Simulation summary

Task: estimate the DFT-PBEsol result for Ga5Al2SbAs6 (R3m).
Answer: bulk modulus 66 GPa

Task: estimate the hybrid DFT (HSE06) result for manganese(II) telluride (Cmc21) (+0.8% uniaxial strain along [100]).
Answer: highest phonon frequency at q = 0 for the cell used in the calculation 188.3 1/cm, largest on-site spin moment 4.619 μ_B, strain energy per atom 0.233 meV atom⁻¹ and uniaxial stress (tension positive) 0.288 GPa
Experiment gives unstrained MnTe (NiAs type, P63/mmc) an ordered moment of 5 μB (for Mn).

Q: What does hybrid DFT (HSE06) give for the potassium thallium iodide KTlI2 (R3m)?
A: The average volume per atom is 46 Å3/atom.

Task: estimate the DFT-PBEsol result for L12 TiIr3 (-1% biaxial strain in the (111) plane).
Answer: lowest zone-centre optic mode frequency (negative when imaginary) 137.1 1/cm

Q: What does DFT (LDA) give for rock salt barium monotelluride (+1.5% biaxial strain in the (001) plane)?
A: The average volume per atom is 41 Å3/atom.
In experiments on unstrained BaTe (Fm-3m), the volume is 42.62 Å³/atom (diffraction).

Q: What does r2SCAN+SOC give for KAgAsCl6 (C2)?
A: The average volume per atom is 29 Å3/atom.

Task: estimate the AM05 result for HfZr2Ru3Fe3Si3 (Imm2) (remark: doubtful: the gap is so narrow that the bands may be inverted).
Answer: conduction-band effective mass 0.41 m_0

Task: estimate the r2SCAN+D3(BJ) result for AuAlSe2 (Pccm).
Answer: conduction-band effective mass 0.46 m_0

Task: estimate the DFT (LDA) result for Ba4Sr2Te5S (Cm) (remark: doubtful: it includes the strain energy of another functional's geometry).
Answer: E_mix (ref. Ba2SrS3 and Ba2SrTe3, both P-3m1) 23.47 meV atom⁻¹

Q: What does LAK give for intermetallic Y2CuAu (Fm-3m) (on the lattice of Y2CuGa)?
A: The calculated bandgap is 0.0 eV.

Q: What does DFT-PBEsol give for the yttrium indium tungsten oxide YInW2O8 (P-3m1)?
A: The average volume per atom is 19 Å3/atom.

Task: estimate the rSCAN result for intermetallic YRh2Ga2 (Fmmm).
Answer: D(E) averaged from about 0.4 eV below to about 0.4 eV above EF 0.452 states/eV per atom

Q: What does DFT-PBEsol give for Rb4BiAsSb4 (Fmm2) (remark: doubtful: it relaxed to a cell whose proportions differ from the given one's by over 8%; without LO-TO splitting)?
A: The highest-frequency Γ mode without LO–TO splitting is 220 1/cm.

Q: What does AM05 give for hcp Al (P63/mmc)?
A: The average volume per atom is 16 Å3/atom.
In experiments on Al (Fm-3m), the volume is 16.60 Å³/atom (diffraction).

Task: estimate the hybrid DFT (HSE06) result for barium metavanadate (C2/m).
Answer: calculated bandgap 4.4 eV

Q: What does DFT-PBEsol give for HfTa2Nb3N6 (P-6m2) (remark: without LO-TO splitting)?
A: The highest-frequency Γ mode without LO–TO splitting is 663 1/cm.

Task: estimate the DFT (r2SCAN) result for ordered Ga1.5Al0.5NP (P3m1) (+0.75% uniaxial strain along [11-20]).
Answer: average volume per atom 16 Å3/atom

Q: What does DFT-PBEsol give for intermetallic LiZrCu4 (F-43m)?
A: The average volume per atom is 14 Å3/atom.

Task: estimate the r2SCAN+D3(BJ)-ATM result for the magnesium niobium oxide Mg3Nb2O8 (C2/m).
Answer: average ε∞ 3.457 and direction-averaged n(0) 1.859

Task: estimate the DFT-PBEsol result for intermetallic FeIr3 (P4/mmm) (+2.25% biaxial strain in the (001) plane, other dimensions held).
Answer: net magnetization 0.0 μ_B/atom

Task: estimate the hybrid DFT (HSE06) result for TaTiSb (P4/nmm).
Answer: D(E) averaged from about 0.2 eV below to about 0.2 eV above EF 0.533 states/eV per atom

Task: estimate the SevenNet-0 (machine-learned potential) result for Pd3Ag2AuO6 (P2/m).
Answer: lowest zone-centre optic mode frequency (negative when imaginary) 54.23 1/cm

Task: estimate the rVV10 result for GeBi2SeTe3 (R3m) (+2.4% biaxial strain in the (11-20) plane).
Answer: average volume per atom 34 Å3/atom

Task: estimate the hybrid DFT (HSE06) result for BaSrZn2SiAl (P3m1).
Answer: calculated bandgap 0.0 eV

Q: What does DFT-PBEsol give for BaIrSiO6 (P312) (+1% uniaxial strain along [11-20]) (remark: doubtful)?
A: The average volume per atom is 14 Å3/atom.

Q: What does r2SCAN+D3(BJ)-ATM give for intermetallic TiZn5 (P2/m)?
A: The average volume per atom is 14 Å3/atom.

Task: estimate the DFT (r2SCAN) result for ordered GaP0.2As0.4Sb0.4 (R3m).
Answer: formation energy per atom -0.3 eV atom⁻¹

Task: estimate the rVV10 result for TiPt2SSe5 (P3m1).
Answer: lowest zone-centre optic mode frequency (negative when imaginary) 25.00 1/cm

Task: estimate the SevenNet-l3i5+D3(BJ) (machine-learned potential) result for the indium aluminum selenide InAlSe3 (C2/m) (at 1.5 GPa) (remark: without LO-TO splitting).
Answer: highest-frequency Γ mode without LO–TO splitting 395 1/cm

Task: estimate the DFT-PBEsol result for CaGa2Si2 (P63/mmc).
Answer: average volume per atom 20 Å3/atom

Task: estimate the HSE12s result for NaHgSbSe4 (I-4).
Answer: lowest zone-centre optic mode frequency (negative when imaginary) 26.64 1/cm

Task: estimate the PBEsol+SOC result for the hafnium chromium nitride Hf2CrN (Immm) (on the lattice of Hf2TiN).
Answer: net magnetization 0.5 μ_B/atom